orthorhombic VTiO$_{4}$ (010) surface [#31], slab thickness = 3.7 Å by r²SCAN -> maximum local spin moment 0.688 μ_B
orthorhombic FeCu$_{2}$GeS$_{4}$ [#42] by GGA-PBEsol -> maximum local spin moment 3.326 μ_B [observed: FeCu2GeS4 (I-42m): ordered moment = 3.5 μB (for Fe, 4.2 K, powder neutron diffraction)]
monoclinic PtMnS$_{4}$ [#10] by rev-vdW-DF2 -> maximum local spin moment 2.774 μ_B
NiGa2O4 [R3m] by GGA-PBE -> maximum local spin moment 1.481 μ_B
rhombohedral ReNa$_{2}$I$_{6}$ [#148], ultrathin sheet, thickness 1 layer by PBE0@PBE -> maximum local spin moment 2.198 μ_B
orthorhombic FeMgF$_{4}$ [#65] by DFT-LDA -> maximum local spin moment 3.402 μ_B
α-silicon nitride, C substituting for N (site 4 of 4), 1/16 substitution by GGA-PBE -> maximum local spin moment 0.543 μ_B
rhombohedral SnTiNi$_{2}$O$_{6}$ [#146] by GGA-PBEsol -> maximum local spin moment 1.515 μ_B
CdCl2-type nickel iodide, ultrathin sheet, N = 3 layers by rev-vdW-DF2 (remark: not the ground state) -> maximum local spin moment 1.202 μ_B
Mg3MnZn2O6 [P3m1] by HSE03 (remark: not the ground state) -> maximum local spin moment 4.007 μ_B
tetragonal RuCo [#123] by DFT-LDA (remark: doubtful) -> maximum local spin moment 0.001 μ_B
SiS2-type beryllium iodide, B substituting for Be, 10% B doping by PBE+D3(BJ) -> maximum local spin moment 0.309 μ_B
tetragonal Co$_{2}$EuSi$_{2}$ (101) surface [#139], slab thickness = 7.3 Å by GGA-PBE -> maximum local spin moment 6.490 μ_B
Zr3GeO8 [I-42m], Ta substituting for Zr (4-fold site), 1 in 6 by GGA-PBE (remark: doubtful) -> maximum local spin moment 0.512 μ_B
siderite (iron carbonate) by HSE -> maximum local spin moment 3.533 μ_B [observed: ordered moment = 5 μB (calcite type, for Fe, neutron diffraction)]
hexagonal NiCeAs (11$\bar{2}$0) surface [#194], slab thickness = 6.1 Å by GGA-PBEsol -> maximum local spin moment 0.713 μ_B
trigonal MnAs$_{2}$O$_{6}$ [#162] by r²SCAN -> maximum local spin moment 4.588 μ_B
orthorhombic lanthanum tantalate, N substituting for O (site 1 of 4), 12.5% N doping by GGA-PBE (remark: doubtful) -> maximum local spin moment 0.495 μ_B
rhombohedral BiNbLi$_{2}$O$_{6}$ [#146], Sn substituting for Bi, 1/4 substitution by r²SCAN -> maximum local spin moment 0.098 μ_B
corundum V2O3 [R-3c] by optB88-vdW -> maximum local spin moment 1.029 μ_B [observed: ordered moment = 1.2 μB (for V)]
MgZnNi4O8 [I-4] by rSCAN -> maximum local spin moment 0.857 μ_B
CrFeO3 [R-3] by GGA-PBE -> maximum local spin moment 3.763 μ_B
tetragonal ordered W$_{0.5}$Mo$_{0.5}$O$_{3}$ [#103], N substituting for O (next to 1 W), 1/24 substitution by GGA-PBEsol -> maximum local spin moment 0.414 μ_B
wolframite nickel tungstate (001) surface, slab thickness = 9.8 Å by GGA-PBEsol (remark: not the ground state) -> maximum local spin moment 1.482 μ_B
gallium nitride, neutral Ga-on-N antisite defect, +0.75% biaxial strain in the (0001) plane, 36-atom supercell by GGA-PBE (remark: doubtful) -> maximum local spin moment 0.206 μ_B
tetragonal NiCoCaAs$_{2}$ (100) surface [#119], slab thickness = 4.0 Å by GGA-PBEsol (remark: doubtful) -> maximum local spin moment 0.000 μ_B
tetragonal FeAlCo$_{2}$ [#123] by r²SCAN -> maximum local spin moment 2.938 μ_B [observed: CoFe0.5Al0.5 (Pm-3m): ordered moment = 2.68 μB (film, 10 nm, for Fe, 300 K, XMCD sum rules)]
NiFeMg2F8 [Immm] by GGA-PBEsol -> maximum local spin moment 3.739 μ_B, MgNiF$_{4}$–MgFeF$_{4}$ mixing energy (Cmmm endmembers as reference) -3.470 meV per atom
orthorhombic CoMgO$_{2}$ (100) surface [#31], slab thickness = 9.8 Å by PBE+U (remark: not the ground state) -> maximum local spin moment 2.706 μ_B
HfZr3S8 [P1], neutral Zr vacancy (site 1 of 3), 24-atom cell by r²SCAN -> maximum local spin moment 0.443 μ_B
chromium(III) chloride, ultrathin sheet by HSE -> maximum local spin moment 2.989 μ_B
trigonal Ca$_{2}$AsCl [#156], neutral Ca vacancy defect (4-fold site), +1.5% biaxial strain in the (0001) plane of the ordered structure, 36-atom supercell by GGA-PBEsol -> maximum local spin moment 0.176 μ_B